Computed values

GGA-PBEsol run on zinc-blende BeTe, shear strain of +0.75% between the [110] and [001] directions (remark: without LO-TO splitting) finished: top zone-centre optical mode = 475 cm-1; vs experiment: BeTe (F-43m): highest zone-centre phonon = 461 cm⁻¹ (film, Raman scattering)
r²SCAN run on LaCuTe2 (Pmma) (remark: without LO-TO splitting) finished: top zone-centre optical mode = 257 cm-1
PET-OMAD-S (machine-learned potential) run on Mo₅Nb₃ (P4/mmm) (remark: without LO-TO splitting) finished: top zone-centre optical mode = 254 cm-1
PET-OMat-S (machine-learned potential) run on MnSn₂ (Pnnm) (remark: not the ground state; without LO-TO splitting) finished: top zone-centre optical mode = 239 cm-1
r²SCAN run on KRhTe2 (R-3m) (remark: without LO-TO splitting) finished: top zone-centre optical mode = 194 cm-1
PET-MAD-S 1.6 (machine-learned potential) run on In₃B₂As₄Sb (R3m) (remark: without LO-TO splitting) finished: top zone-centre optical mode = 648 cm-1
r²SCAN run on NiAs-type BaO (P63/mmc), +2.4% uniaxial strain along [1-100] (remark: without LO-TO splitting) finished: top zone-centre optical mode = 429 cm-1; vs experiment: unstrained BaO (Fm-3m): highest zone-centre phonon = 146 cm⁻¹ (infrared TO mode)
GGA-PBEsol run on FrIrF6 (R-3) (remark: without LO-TO splitting) finished: top zone-centre optical mode = 644 cm-1
PET-MAD-S 1.6 (machine-learned potential) run on Cd4SSeTe2 (I-42m) (remark: without LO-TO splitting) finished: top zone-centre optical mode = 240 cm-1
GGA-PBEsol run on ordered Sr₀.₂₅Ca₀.₇₅S (P4/mmm) (remark: without LO-TO splitting) finished: top zone-centre optical mode = 285 cm-1
r²SCAN run on Sr₂Ru₄Si₂AsP (Amm2), uniaxially strained by -1% along [010] (remark: without LO-TO splitting) finished: top zone-centre optical mode = 405 cm-1
r²SCAN run on Sc₂S₃ (C2/m), uniaxially strained by -2.25% along [010], zero transverse strain (remark: without LO-TO splitting) finished: top zone-centre optical mode = 385 cm-1